Computed values

When V2Fe2Al2O9 (P2) is calculated with r²SCAN, the largest spin moment on one atom is 4.110 μB.

When InMn2O4 (Fd-3m, No. 227) is calculated with PBE+U, the largest spin moment on one atom is 4.370 μB.

When EuB2C2 (P42/mmc) is calculated with PBE+U, the largest spin moment on one atom is 6.670 μB.

We ran PBE+U on Ni2CdO4 (I41/amd, No. 141) and found that its largest spin moment on one atom is 1.290 μB.

We ran GGA-PBEsol on H4CoO2Cl2 (C2/m, No. 12) and found that its largest spin moment on one atom is 2.384 μB. When it is measured, the ordered moment is 3.3 μB (single crystal, for Co, neutron diffraction).

We ran GGA-PBEsol on VMgPCl (P4/mmm, No. 123) and found that its largest spin moment on one atom is 2.496 μB.

We ran RPBE on a two-dimensional (2D) nanosheet of vanadium ditelluride and found that its largest spin moment on one atom is 1.060 μB.

When MnCdTe2 (P3m1, No. 156) is calculated with HSE06 (remark: not the ground state), the largest spin moment on one atom is 4.527 μB.

We ran HSE03 on siderite (iron carbonate) (AFM, alternating (10-10) planes) and found that its largest spin moment on one atom is 3.484 μB. Experimentally, FeCO3 (calcite type, R-3c) has an ordered moment of 5 μB (for Fe, neutron diffraction).

We ran GGA-PBE on Co7Y3B2 (P63/mmc, No. 194) and found that its largest spin moment on one atom is 1.280 μB.

We ran GGA-PBEsol on SnRuSr2O6 (Fm-3m, No. 225) (remark: doubtful) and found that its largest spin moment on one atom is 1.364 μB.

We ran GGA-PBE on V2CrInO8 (C2/m, No. 12) (-2% biaxial strain parallel to (001)) and found that its largest spin moment on one atom is 2.831 μB.

When TiCr2MoN4 (Pmm2) is calculated with PW91 (remark: doubtful: the smearing may have much effect on the result), the largest spin moment on one atom is 0.000 μB.

We ran r²SCAN on Fe2Ir2O7 (Fd-3m) and found that its largest spin moment on one atom is 4.070 μB.

When Bi2TiFeO6 (Amm2) is calculated with revTPSS, the largest spin moment on one atom is 3.485 μB.

We ran GGA-PBE on MnLuSi (Pnma, No. 62) and found that its largest spin moment on one atom is 2.790 μB. Experimentally, MnLuSi (Pnma) has an ordered moment of 2.18 μB (for Mn, 2 K, neutron diffraction).

When Co2CuCa2O5 (C2, No. 5) is calculated with PBE+U, the largest spin moment on one atom is 2.680 μB.

When GaOsBa2O6 (Fm-3m, No. 225) is calculated with LAK (remark: not the ground state; doubtful: a missing or small moment may come from starting with too little spin, or none), the largest spin moment on one atom is 0.000 μB.

When cobalt(II) oxide (R3m, No. 160) (-1% biaxial strain parallel to (0001)) is calculated with GGA-PBEsol, the largest spin moment on one atom is 1.998 μB, the energy relative to the unstrained cell is 1.691 meV/atom and the mean in-plane stress, positive in tension is -2.245 GPa. Experiment gives unstrained CoO (Fm-3m) an ordered moment of 3.8 μB (for Co, bulk).

We ran PBE+U on Co2Tc2O7 (I41/amd) and found that its largest spin moment on one atom is 2.720 μB.

We ran r²SCAN on FeBaKO3 (Cmce, No. 64) and found that its largest spin moment on one atom is 3.840 μB.

When Ag4V2O7 (P-3m1) is calculated with PBE+U, the largest spin moment on one atom is 0.000 μB.

When AgCo2F6 (P42/mnm, No. 136) is calculated with r²SCAN, the largest spin moment on one atom is 2.940 μB.

When InCuF4 (R-3m, No. 166) is calculated with LDA, the largest spin moment on one atom is 0.112 μB.